Computed values

Q: What does HSE06 give for the (110) face of orthorhombic AgY2Se (space group No. 63) (3.9 Å film)?
A: The work function is 2.90 eV.

Q: What does LDA give for a sheet of ZrReS4 (space group C2/m) (1 layer)?
A: The work function is 5.78 eV.

Q: What does v2-sregTM give for the (100) surface of D022 VPd3 (space group I4/mmm) (5.7 Å film) (remark: not the ground state)?
A: The density of states within about 0.2 eV of the Fermi level is 0.938 states/eV per atom, the spin polarisation near the Fermi level is 50.95 % and the largest spin moment on one atom is 1.591 μB.

Task: estimate the HSE06 result for the (110) face of monoclinic La2Si2O7 (space group No. 12) (5.7 Å film).
Answer: theoretical band gap 4.99 eV

Q: What does HSE06 give for a neutral v_Rh center in rhombohedral RhNb4 (space group No. 166) (35-atom cell, Nb-rich) (remark: doubtful: it includes the strain energy of another functional's geometry)?
A: The defect formation energy is 3.22 eV.

Q: What does rVV10 give for rhombohedral Ga2RaBr6 (space group No. 146)?
A: The energy of formation is -1.45 eV per atom.

Q: What does SOGGA give for a Se_S center in cubic Pd3CaS4 (space group No. 223) (1 in 16)?
A: The theoretical gap between filled and empty levels is 0.000 eV.

Task: estimate the r²SCAN+SOC result for the (010) face of monoclinic HfY5P6 (space group No. 12) (17.6 Å film) (remark: doubtful: it includes the strain energy of another functional's geometry).
Answer: surface energy 1.54 J/m²

Task: estimate the PBEsol result for a neutral v_Ag center in monoclinic Bi2Ag2RbCs3 (space group No. 6) (32-atom cell, from the pure elements).
Answer: defect formation energy 0.72 eV

Task: estimate the PET-OMat-S (machine-learned potential) result for monoclinic Sn2Zn2KRb3 (space group No. 6).
Answer: shear modulus (Hill average) 6.02 GPa, Young's modulus (Hill average) 15.41 GPa, highest zone-centre vibration of the computed cell 215.7 cm⁻¹, Poisson's ratio (Hill average) 0.280, longitudinal speed of sound in a polycrystal 2.389 km/s and transverse speed of sound in a polycrystal 1.321 km/s

Q: What does HSE06 give for rhombohedral IrF3 (space group No. 167)?
A: The energy of formation is -1.50 eV per atom.
Measurements on it find a formation enthalpy of -1.312 eV/atom (0 K).

Task: estimate the r2SCAN result for a neutral Mg vacancy (site 4 of 5) in CaMg14Hf (space group P4/mmm) (32-atom cell).
Answer: density of states within about 0.4 eV of the Fermi level 0.552 states/eV per atom

Q: What does r2SCAN give for the (010) face of orthorhombic LiO3 (space group No. 44) (5.0 Å film)?
A: The mean distance to the nearest neighbour is 1.473 Å, the distance between the film's outermost nuclei is 4.538 Å and the shortest distance between two atoms is 1.298 Å.

Q: What does MACE-MPA-0 (machine-learned potential) give for a neutral Ag-on-Se antisite in AgAlSe2 (space group P-4m2) (32-atom cell, from the pure elements)?
A: The defect formation energy is 2.87 eV.

Q: What does r2SCAN give for the (100) surface of LaCoO3 (space group Pnma) (8.0 Å film)?
A: The work function is 5.05 eV.

Q: What does MS0 give for an Al_B center in orthorhombic YK3B2O6 (space group No. 58) (25% Al)?
A: The theoretical widest gap near the Fermi level is 3.167 eV and the theoretical gap between filled and empty levels is 3.167 eV.

Q: What does r2SCAN give for monoclinic Nb2As3 (space group No. 12)?
A: The energy of formation is -0.52 eV per atom.

Task: estimate the LDA result for Ca4YIn5 (space group P4/mmm).
Answer: theoretical band gap 0.00 eV

Task: estimate the HSE06 result for the (11-20) face of rhombohedral Al2Ag2Co (space group No. 160) (7.0 Å film).
Answer: net moment 0.37 μB per atom

Q: What does PBEsol give for a (001)-oriented film of AuPtTi (about 8 Å thick (on the ordered crystal's own axes), with Cu for the outermost Au)?
A: The mean distance to the nearest neighbour is 2.579 Å, the height between the outermost atoms is 6.691 Å and the distance from a replaced site to the nearest atom of the rest of the film is 2.550 Å.

Task: estimate the r2SCAN result for the (110) face of antifluorite Rb2O (space group No. 225) (19.0 Å film).
Answer: electron affinity 0.96 eV

Q: What does rVV10 give for monoclinic LiH4PCO3 (space group No. 14)?
A: The energy of formation is -1.31 eV per atom.

Task: estimate the HISS result for the (0001) surface of CoNi2Al4 (space group R-3m) (19.4 Å film).
Answer: theoretical band gap 0.00 eV

Q: What does SevenNet-l3i5 (machine-learned potential) give for tetragonal SnInCa4Ge4 (space group No. 83)?
A: The energy of formation is -0.56 eV per atom.